Mg1 O3 V1(100) surface (Pnma), on: cation | r2SCAN+U | CO adsorption energy (ΔE_ads) at a cationic metal or metalloid center -0.50 eV
Co4GaGe3 (R3), (10-11) surface | RPBE | γ_surf 1.18 J/m²
C1 Fe2 Si1 Th1(110) surface (Cmcm), without spin polarization | DFT (PBEsol) | γ_surf 2.39 J/m²
O20 Sn3 Ti7 (Cmmm), substitutional Pb on the Sn site (Pb_{Sn}) | r2SCAN, against HSE06's band edges | donor level below the CBM 3.14 eV | acceptor ionization energy 2.44 eV | deepest defect transition level, from the nearer of the VBM and CBM 0.87 eV
Tl2WO4 (P-3m1) | r2SCAN meta-GGA | E_form -1.75 eV per atom [expt.: Tl2WO4 (phase not stated): formation enthalpy -1159 kJ/mol, or -1.716 eV/atom (298 K)]
bcc iron (Im-3m) | r2SCAN meta-GGA | mean energy for a set of vacant lattice sites 2.02 eV
In2 Pd3 Sr1 (P6/mmm) | r2SCAN meta-GGA | bulk elastic modulus 93 GPa
Al1 Li1 Mg1 Pt1 (P4/nmm) | r2SCAN meta-GGA | modulus of elasticity in shear 52 GPa | E 131 GPa
EuZn2Sb2 (P-3m1) | r2SCAN+rVV10 (remark: the magnetic order is undecided) | total magnetic moment per atom 1.40 μB per atom [expt.: saturation moment per atom 1.44 μB (trigonal CaAl2Si2-type, single crystal, in a saturating field, 2 K, SQUID magnetometry)]
Ba1 Ge1 O6 Te1 (P-6c2) | HSE06 hybrid DFT | theoretical E_gap 5.00 eV
Ce1 H1 Ir1 P1 (P4/nmm) | r2SCAN meta-GGA | average volume per atom 15.8 A^3/atom
Cs3 I1 O5(112) surface (P4/nmm) | r2SCAN meta-GGA | γ_surf 0.30 J/m²
Cd7 Hg24 Se32 Ti1 (Cm) | r2SCAN+rVV10 | modulus of elasticity in shear 12 GPa | E 33 GPa
Ba2 S4 Sn1(110) surface (P2_1/c) | r2SCAN meta-GGA | ionization potential 4.68 eV
In3 Sb1 Te3 (Cm) | r2SCAN+rVV10 | modulus of elasticity in shear 15 GPa | E 38 GPa
beta′-TaRu | r2SCAN meta-GGA | equilibrium crystal shape (ECS) elongation 1 | equilibrium morphology flatness 1.07 | Wulff-averaged surface energy 2.27 J/m² | 5 nm particle formation energy -0.065 eV per atom | Wadell sphericity of the Wulff polyhedron 0.93
O31 Zr16 (P1), without spin polarization | r2SCAN meta-GGA | average volume per atom 12.0 A^3/atom
Na2CdGeS4 (I-4) | HSE06 hybrid DFT | E_form -0.89 eV per atom
MnPd5Ge (P4/mmm) | r2SCAN meta-GGA | modulus of elasticity in shear 58 GPa | E 155 GPa
pyrochlore lanthanum hafnium oxide (Fd-3m), Ag interstitial (Ag_{i}) | r2SCAN, against HSE06's band edges | donor level below the CBM 1.35 eV | acceptor ionization energy 4.64 eV | deepest defect transition level, from the nearer of the VBM and CBM 1.35 eV
Hg5 In2 S8 (I-4m2) | r2SCAN meta-GGA | bulk elastic modulus 43 GPa
O28 Si7 W1 Y8 (Cm) | r2SCAN0 | ρ_calc 4.42 g cm⁻³ | energy relative to competing phases 52 meV/atom
Cu1 Gd1 Zn2 (Cmcm) | r2SCAN+rVV10 | modulus of elasticity in shear 34 GPa | E 90 GPa
Ba2ZnMoO6 (Fm-3m), (110) surface | r2SCAN meta-GGA | ionization potential 5.64 eV